First-principles data

fcc nickel
functional: r2SCAN meta-GGA
c$_{12}$: 171.1 GPa
c$_{44}$: 144.2 GPa
largest atomic spin magnetic moment: 0.766 Bohr magnetons
Poisson's ratio ν$_{H}$ in the Hill approximation: 0.289
longitudinal sound speed in the polycrystalline material: 6.201 km/s
aggregate shear-wave velocity V$_{S}$: 3.375 km/s
observed: C12 = 150.8 GPa (fcc), C44 = 122 GPa (fcc, single crystal), ordered moment = 0.62 μB (for Ni, neutron scattering), Poisson's ratio = 0.312 (293 K, unmagnetised, soft), longitudinal speed of sound = 6.04 km/s (polycrystal, 295 K), transverse speed of sound = 3 km/s (polycrystal, 295 K)

fcc cobalt
functional: optB88-vdW
c$_{12}$: 178.2 GPa
c$_{44}$: 142.2 GPa
largest atomic spin magnetic moment: 1.633 Bohr magnetons
observed: C12 = 160 GPa (298 K), C44 = 92 GPa (298 K); Co (cubic close-packed (fcc), nanocrystalline, Fm-3m): ordered moment = 1.8 μB (film, 21.6 nm, for Co, 300 K, SQUID magnetometry)